Formula & Symmetry & System & Method & Remark & ε(0) & measured \\
\hline
IrLiS2 & P-3m1 & - & GAM & - & 17 & - \\
InKCl4 & I4_1/a & - & r²SCAN & - & 7 & - \\
baddeleyite titanium(IV) oxide & - & - & r²SCAN+D3(BJ) & - & 26 & TiO2 (rutile, P42/mnm): static permittivity = 173 (single crystal, along the principal crystal axis) \\
Zn2Li2RbCsS4 & C2 & - & r²SCAN & - & 9 & - \\
Na2RbH3 & Immm & - & r²SCAN & - & 8 & - \\
KPS3 & Immm & - & r²SCAN & - & 8 & - \\
TiHfMg2O6 & R3 & ε = +1.5% along [0001], all other strain components zero & GGA-PBEsol & - & 23 & - \\
CaAl2S4 & I422 & - & GGA-PBEsol & - & 12 & - \\
cadmium monosulfide & R3m & - & SG4 & doubtful & 10 & CdS (P63mc): static permittivity = 9.53 (compressional-mode transducer orientation) \\
ThCaCs2Se4 & P2/m & - & r²SCAN & - & 11 & - \\
TaHfLuO6 & P4_2nm & - & r²SCAN+D3(BJ)-ATM & - & 27 & - \\
Zn4InGaO7 & P63/mmc & -3.6% biaxial strain in the (11-20) plane & r²SCAN & - & 10 & - \\
Sr2Ca2SbBiO & I4mm & - & GGA-PBEsol & doubtful: two programs disagree under PBEsol & 21 & - \\
Rb2PdCl2FBr & Amm2 & - & GGA-PBEsol & - & 5 & - \\
lithium niobite & P6_3/mmc & under biaxial strain of +2% in the (10-10) plane, other dimensions fixed & SOGGA & - & 16 & - \\
post-perovskite magnesium metagermanate & Cmcm & - & r²SCAN & - & 20 & MgGeO3 (Pbca): static permittivity = 6.8 (polycrystal, microwave dielectric measurement) \\